Simulation summary

| formula | space group | case | measured | method | remark | highest phonon wavenumber at q = 0 (without LO–TO splitting) [cm-1] |
|---|---|---|---|---|---|---|
| Sc2TeSe3 | P1 | -1.5% biaxial strain in the (010) plane | - | PBEsol | without LO-TO splitting | 284 |
| GaGe2Sb | I-42d, No. 122 | P = 3 GPa | - | MACE-MPA-0 (machine-learned potential) | without LO-TO splitting | 272 |
| Zn3AuPd2 | P4/mmm, No. 123 | under biaxial strain of +1.5% in the (001) plane | - | HSE06 | without LO-TO splitting | 191 |
| HfZrNbN2 | R3m | - | - | PET-OMAD-S (machine-learned potential) | without LO-TO splitting | 528 |
| Cu2BaSi | Pmmn, No. 59 | - | - | HSE06 | without LO-TO splitting | 289 |
| HfK2F4BrCl | Cm, No. 8 | P = 3 GPa | - | r2SCAN | without LO-TO splitting | 586 |
| cubic indium nitride | - | - | InN (F-43m): highest zone-centre phonon = 457 cm⁻¹ (film, Raman scattering) | PBEsol | without LO-TO splitting | 451 |
| CuCr5 | Cmmm, No. 65 | - | - | PET-OMat-S (machine-learned potential) | without LO-TO splitting | 322 |